Calculations on GdMoO$_4$Br in P$\bar{1}$ with PBE+U yield a mean atomic volume of 18.9 Å³/atom.
Calculations on CSi$_7$ in Cm with PBEsol yield a mean atomic volume of 17.2 Å³/atom.
Calculations on Ga$_2$AlN$_3$ in I$\bar{4}$m2 with PBE yield a mean atomic volume of 11.4 Å³/atom.
With PBEsol, we obtain for LiNbO3-type ZnSnO3 in R3c a mean atomic volume of 11.3 Å³/atom.
With SevenNet-l3i5 (machine-learned potential), we obtain for ordered AlAs$_{0.5}$P$_{0.5}$ in P$\bar{4}$m2 a mean atomic volume of 22.0 Å³/atom.
With r2SCAN, we obtain for half-Heusler TiCoAs in F-43m a mean atomic volume of 14.4 Å³/atom.
With PBEsol, we obtain for Y$_2$ScAlN$_4$ in R$\bar{3}$m (ordered, space group R3m, 40% unlike pairs) a mean atomic volume of 12.0 Å³/atom.
With SevenNet-l3i5 (machine-learned potential), we obtain for BaGa$_2$Al$_2$ in C2/m a mean atomic volume of 23.4 Å³/atom.
Calculations on Na2SiO3 in Cmc21 with MACE-MPA-0 (machine-learned potential) yield a mean atomic volume of 13.4 Å³/atom. Experiment gives it a volume of 12.58 Å³/atom (diffraction).
Calculations on FeTi2S4 in C2/m (+3% biaxial strain in the (001) plane) with LDA yield a mean atomic volume of 14.9 Å³/atom.
Calculations on LiMg$_2$ in P6$_3$/mmc with PBEsol yield a mean atomic volume of 21.2 Å³/atom.
With PET-OMAD-S (machine-learned potential), we obtain for In$_3$AlN$_3$Sb in Pmm2 a mean atomic volume of 17.8 Å³/atom.
With r2SCAN, we obtain for NbCrMo in P3m1 a mean atomic volume of 15.0 Å³/atom.
Calculations on NaSbF$_6$ (sodium antimony hexafluoride) in Fm$\bar{3}$m with PET-OMAD-S (machine-learned potential) yield a mean atomic volume of 18.8 Å³/atom. As measured, it has a volume of 17.13 Å³/atom (diffraction).
Calculations on MnO (manganous oxide) in P4$_2$/mmc with PET-OMat-S (machine-learned potential) (remark: not the ground state) yield a mean atomic volume of 14.0 Å³/atom. In experiments on MnO (Fm-3m), the volume is 10.98 Å³/atom (diffraction).
Calculations on TiNbN$_2$ in I4$_1$/amd with rev-vdW-DF2 yield a mean atomic volume of 10.2 Å³/atom.
With r2SCAN, we obtain for ordered Ga$_{0.75}$Al$_{0.25}$N in Amm2 (under uniaxial strain of +2% in the [010] direction) a mean atomic volume of 11.3 Å³/atom.
With PBE, we obtain for Be4MoCr in P-3m1 a mean atomic volume of 9.7 Å³/atom.
Calculations on CuAu-type In$_{0.5}$Ga$_{0.5}$As (under biaxial strain of +1.5% in the (001) plane) with r2SCAN yield a mean atomic volume of 25.9 Å³/atom.
Calculations on Hf$_3$Ti$_4$N$_7$ in Immm with r2SCAN yield a mean atomic volume of 10.5 Å³/atom.
With PET-MAD-S 1.6 (machine-learned potential), we obtain for LiInTaP3 in Ama2 (remark: doubtful: it relaxed to a cell whose proportions differ from the given one's by over 8%) a mean atomic volume of 22.1 Å³/atom.
With PBEsol, we obtain for K$_2$TaNbO$_6$ in Fm$\bar{3}$m (at 7.5 GPa) a mean atomic volume of 12.2 Å³/atom.
With PET-OMAD-S+D3(BJ) (machine-learned potential), we obtain for Bi$_3$InS$_3$Se$_3$ in R3m a mean atomic volume of 24.4 Å³/atom.
With PBE+U+D3(BJ), we obtain for Cu2InGaO4 in P-3m1 a mean atomic volume of 12.6 Å³/atom.
With CHGNet 0.3.0 (machine-learned potential), we obtain for RbLaTiO4 in I4mm (-2.4% biaxial strain in the (100) plane) a mean atomic volume of 16.5 Å³/atom.
Calculations on WO$_3$ (tungstic oxide) in Cmcm (under biaxial strain of +1.6% in the (010) plane) with PET-OMAD-S (machine-learned potential) yield a mean atomic volume of 14.2 Å³/atom. Experimentally, unstrained WO3 (P21/c) has a volume of 13.24 Å³/atom (diffraction).
Calculations on Cs$_2$AgBiCl$_6$ (caesium silver bismuth chloride) in Fm$\bar{3}$m (at 4 GPa) with PBEsol yield a mean atomic volume of 27.6 Å³/atom. In the lab, Cs2AgBiCl6 (Fm-3m) at ambient pressure shows a volume of 31.43 Å³/atom (293 K, diffraction).
With EAM (force field), we obtain for CoNi2Cu2 in R3m a mean atomic volume of 11.3 Å³/atom.
Calculations on ordered Cd$_{0.5}$Zn$_{0.5}$Te in P3m1 with PBE yield a mean atomic volume of 32.7 Å³/atom.
With PET-OMat-S (machine-learned potential), we obtain for ordered Hf$_{0.25}$Zr$_{0.75}$O$_2$ in I$\bar{4}$2m (under uniaxial strain of +1.5% in the [110] direction) a mean atomic volume of 11.5 Å³/atom.
Calculations on TaNbAsP in Imm2 (at 10 GPa) with PBE yield a mean atomic volume of 16.0 Å³/atom.
Calculations on Sc$_2$In$_2$AlN$_5$ in R3m (under biaxial strain of -0.8% in the (0001) plane) with PET-OMat-S+D3(BJ) (machine-learned potential) yield a mean atomic volume of 11.1 Å³/atom.